Crystal & Symmetry & System & measured & Theory & Remark & Result \\
\hline
Ni$_4$Se$_3$O & #121 & - & - & DFT-r2SCAN & - & mean atomic volume 15.7 Å³ per atom \\
ordered Ta$_{0.5}$Nb$_{0.5}$PtPd$_4$ & #12 & uniaxial strain ∥ [100]: +4.5% & - & CHGNet 0.3.0 (machine-learned potential) & - & mean atomic volume 15.7 Å³ per atom \\
Li$_2$ZnBrCl$_3$ & #8 & - & - & DFT-r2SCAN & - & mean atomic volume 23.9 Å³ per atom \\
germanium & #63 & - & Ge (Fd-3m): volume 22.64 Å³/atom (298 K, diffraction) & DFT-r2SCAN & - & mean atomic volume 19.3 Å³ per atom \\
ordered Ga$_{0.5}$Al$_{0.5}$As & #8 & - & - & DFT-HSE06 & - & mean atomic volume 22.9 Å³ per atom \\
NbGa & Cmcm & -1.5% biaxial strain in the (010) plane, other dimensions held & - & DFT-HSE06 & - & lowest zone-centre optic mode frequency (negative when imaginary) 91.90 cm⁻¹ \\
Au2S & Pn-3m & at 4 GPa & - & QSGW & - & calculated energy band gap 3.79 eV \\
Sr$_6$As$_3$I$_2$Cl & #12 & - & - & PBEsol+D3(BJ) & - & hole effective mass m$_h$* harmonically averaged over directions 0.585 m0 \\
rhenium nitride tetrachloride & #79 & - & - & DFT-HSE06 & - & calculated minimum direct energy gap 2.090 eV \\
AuRhF$_4$ & #65 & - & - & HSE06+D3(BJ) & - & electron effective mass 0.70 m0 \\
Ag$_2$SrO$_2$ & #15 & - & - & DFT-PBEsol & doubtful & lattice parameter along the a axis 8.006 Å; unit-cell parameter b 7.998 Å; c lattice constant 6.473 Å; average bond length from Sr to its 4 closest atoms 2.501 Å \\
zinc-blende BP & F-43m & - & static permittivity 11 (cubic, 298 K) & BLYP & - & static k value 8.8 \\
CoPtCu & Imm2 & - & - & PET-OMat-S (machine-learned potential) & - & bulk elastic modulus 186 GPa \\
NbIrTiAl & F-43m & - & - & DFT-r2SCAN & not the ground state & lattice parameter along the a axis 6.319 Å; density ρ 9.477 g/cc; average nearest-neighbour interatomic distance 2.736 Å \\
B1 chromium(III) nitride & - & - & - & PBEsol+DMFT & - & largest long-lived d-shell local moment in the paramagnetic state 2.784 Bohr magnetons; highest instantaneous on-site magnetic moment of the d electrons 3.004 Bohr magnetons \\
AgCuNiSnTe$_4$ & #82 & - & - & DFT-r2SCAN & - & lowest zone-centre optic mode frequency (negative when imaginary) 47.22 cm⁻¹ \\